First-principles data

Calculations on the (010) face of lithium mercury indium sulfide (LiHg2InS4) (space group Pmn2_1, No. 31) with r2SCAN+rVV10 yield a specific surface energy of 0.35 J/m2.
With r²SCAN, we obtain for Rh2TiSn (space group P4/mmm) an average volume per atom of 15.7 Å³ per atom.
Calculations on molybdenum germanide (MoGe2) (space group P6_222, No. 180) with r²SCAN yield an average volume per atom of 15.0 Å³ per atom. In experiments on MoGe2 (Pnma), the volume is 15.65 Å³/atom (diffraction).
With r2SCANh, we obtain for NaDyO2 (space group I41/amd) (remark: 4f levels left out) a calculated energy gap of 5.68 eV.